Simulation summary

We ran PBEsol on a (010) slab of Ta3Zr2Si4 [No. 14] (10.2 Å film) and found that its density of states within about 0.2 eV of the Fermi level is 0.531 states/eV per atom. We ran HISS on a (010) slab of ordered Sc0.25In0.25Al0.5N [No. 12] (7.6 Å film) (remark: doubtful: it includes the strain energy of another functional's geometry) and found that its surface energy is 2.75 J/m². We ran optB86b-vdW+SOC on a slab model of the (010) surface of RuTa (about 10 Å thick) and found that its density of states within about 0.2 eV of the Fermi level is 0.912 states/eV per atom. When Al2GaCa2 [No. 12] is calculated with PBEsol, the density of states within about 0.2 eV of the Fermi level is 0.476 states/eV per atom, the shear modulus (Hill average) is 30.49 GPa, the Young's modulus (Hill average) is 75.58 GPa, the Poisson's ratio (Hill average) is 0.239, the longitudinal speed of sound in a polycrystal is 5.559 km/s and the transverse speed of sound in a polycrystal is 3.254 km/s. When a (100) slab of Ag3Te [No. 139] (6.4 Å film) is calculated with r2SCAN, the density of states within about 0.2 eV of the Fermi level is 0.184 states/eV per atom. When AlAg6 [No. 12] is calculated with PBEsol (remark: without LO-TO splitting), the top optical phonon is 204 cm⁻¹. We ran HSE06+D3 on a two-dimensional (2D) nanosheet of ordered HfS1.5Se0.5 [No. 6] (2 layers) and found that its mean distance to the nearest neighbour is 2.554 Å, its height between the outermost atoms is 9.226 Å and its mean spacing of the layers is 6.194 Å. When a two-dimensional (2D) nanosheet of SnZrSe4 [No. 36] (2 layers) is calculated with HSE12s, the ionization potential is 5.31 eV. We ran r2SCAN on the (010) surface of HgZnS2 [Cm] (9.8 Å film) and found that its ionization potential is 6.02 eV. We ran r2SCAN on ordered SrNiSn0.5Si0.75Ge0.75 [No. 8] and found that its density of states within about 0.4 eV of the Fermi level is 0.428 states/eV per atom and its energy of mixing from Sr2Ni2SnSi3 and Sr2Ni2SnGe3 in the Cm structure is -0.194 meV/atom. We ran PET-OMat-S+D3(BJ) (machine-learned potential) on Zn4HgSeTe4 [P1] and found that its shear modulus (Hill average) is 20.55 GPa, its Young's modulus (Hill average) is 53.97 GPa, its highest zone-centre vibration of the computed cell is 208.1 cm⁻¹, its energy of mixing from Zn5SeTe4 and Hg5SeTe4 in the I-4 structure is 4.040 meV/atom, its Poisson's ratio (Hill average) is 0.313 and its longitudinal speed of sound in a polycrystal is 3.496 km/s. We ran r2SCAN on FeCsI4 [No. 14] (remark: not the ground state) and found that its lattice constant a is 7.401 Å, its lattice constant b is 18.66 Å, its lattice constant c is 8.451 Å and its β of the conventional cell is 107.7 °. Measurements on FeCsI4 (P21/c) find a = 7.237, b = 18.269, c = 8.266 Å (crystal structure determination, on the paper's own axes). When a two-dimensional (2D) nanosheet of YFBr2 [No. 71] (2 layers) is calculated with HSEsol, the electron affinity is 3.42 eV. We ran HSE06 on a Mg dopant on a Cu site (MgCu) in CuBa2O2F [No. 166] (1 in 7) and found that its theoretical widest gap near the Fermi level is 2.531 eV, its theoretical gap between filled and empty levels is 0.739 eV, its net spin moment of the cell is 1 μB and its largest spin moment on one atom is 0.045 μB. We ran PBEsol on CuBO2 [No. 122] and found that its energy of formation is -1.51 eV per atom. When a Te dopant on a Se site (TeSe) in Sn3TiS6Se2 [No. 166] (1 in 4) is calculated with r2SCAN, the median energy of the optical transitions is 3.828 eV.